Computed values

Formula	Symmetry	Case	Functional	Remark	Volume [Å³ per atom]	measured
Ba2CuO2F2	I4/mmm	-	vdW-DF2	-	17.4	-
Y2CBr2	R-3m	-	rVV10	-	24.0	-
GeSi6C	R3m	-	SevenNet-0 (machine-learned potential)	-	18.2	-
LiSi2P3	Imm2	-	r²SCAN+SOC	-	19.0	-
B4P2AsSb	Amm2	at 10 GPa	DFT-PBEsol	-	12.7	-
SiO2	I-42d	-	DFT-HSE06	-	15.5	SiO2 (P3121): volume = 12.58 Å³/atom (diffraction)
TaIrSi	F-43m	(001)-plane biaxial strain: -1.5%	BLYP	-	18.0	unstrained TaIrSi (Pnma): volume = 14.64 Å³/atom (diffraction)
MnFe	Cmmm	-	DFT-PBEsol	doubtful	10.4	-